According to DFT-PBE, hafnium zirconium niobium nitride (HfZrNbN3) [P3m1, no. 156] ((10-10) in-plane biaxial strain of +1.2%) has a V/N of 12 Å³/atom.

According to DFT-PBEsol, Ni4GeSi3 [Pm, no. 6] has a V/N of 12 Å³/atom.

According to PET-MAD-S 1.6 (machine-learned potential), LiZnN [P4/nmm] has a V/N of 10 Å³/atom. Experimentally, LiZnN (F-43m) has a volume of 9.67 Å³/atom (diffraction).

According to vdW-DF-cx, SbNbCl8 [C2/m, no. 12] (under 1 GPa) has a V/N of 25 Å³/atom.

According to vdW-DF-C09, hexagonal La2O3 has a V/N of 16 Å³/atom. Experimentally, La2O3 (Ia-3) has a volume of 18.62 Å³/atom (diffraction).

According to DFT-r2SCAN, NiAuAg6In4 intermetallic [Cm, no. 8] ((010) in-plane biaxial strain of +2%) has a V/N of 19 Å³/atom.

At the DFT-r2SCAN level, tin germanide (Sn5Ge7) [C2, no. 5] shows a V/N of 25 Å³/atom.

According to DFT (LDA), indium telluride (InTe) [C2/m, no. 12] has a V/N of 30 Å³/atom. In experiments on InTe (Fm-3m), the volume is 29.22 Å³/atom (diffraction).

According to DFT-PBEsol, ruthenium cobalt platinum silicide (Ru2CoPtSi8) [R3m, no. 160] has a V/N of 14 Å³/atom.

At the MEAM (force field) level, MnFe2 intermetallic [Fmmm, no. 69] ((010) in-plane biaxial strain of -1.6%) shows a V/N of 12 Å³/atom.

At the DFT-PBE level, sodium titanium oxide (NaTi2O3) [P-3m1, no. 164] shows a V/N of 11 Å³/atom.

At the PET-OMat-S (machine-learned potential) level, Au5Sb [R32] (+1.6% biaxial strain in the (0001) plane) shows a V/N of 19 Å³/atom.

According to SevenNet-0 (machine-learned potential), lithium gold fluoride (LiAuF6) [R-3, no. 148] ((0001) in-plane biaxial strain of -1.6%) has a V/N of 13 Å³/atom.

At the PET-MAD-S 1.6 (machine-learned potential) level, TiMoSi4 [Amm2] shows a V/N of 14 Å³/atom.

According to DFT-PBEsol, titanium tantalum silicide (Ti3TaSi4) [Pmmm, no. 47] has a V/N of 14 Å³/atom.

According to SevenNet-0 (machine-learned potential), magnesium zinc oxide (MgZn3O4) [P3m1, no. 156] has a V/N of 12 Å³/atom.

At the PET-OMAD-S (machine-learned potential) level, wurtzite GaAs [P63mc] shows a V/N of 23 Å³/atom. In experiments on GaAs (F-43m), the volume is 22.59 Å³/atom (diffraction).

According to PW91, HfSiC2 [P63mc, no. 186] has a V/N of 13 Å³/atom.

According to DFT-PBE, aluminum gallium fluoride (AlGaF6) [R-3, no. 148] has a V/N of 12 Å³/atom.

At the DFT-PBEsol level, Pd2GeSi [P21, no. 4] shows a V/N of 15 Å³/atom.

At the DFT-PBE level, AuSbS2 [C2/m] (at 0.5 GPa) shows a V/N of 22 Å³/atom.

At the DFT-PBE level, scandium yttrium aluminum nitride (Sc2YAl2N5) [C2/m, no. 12] shows a V/N of 11 Å³/atom.

According to DFT-PBEsol, aluminum scandium tantalum oxide (AlScTa2O8) [P2, no. 3] (+1% uniaxial strain parallel to [001]) has a V/N of 11 Å³/atom.

At the revPBE level, wurtzite SiGe shows a V/N of 23 Å³/atom.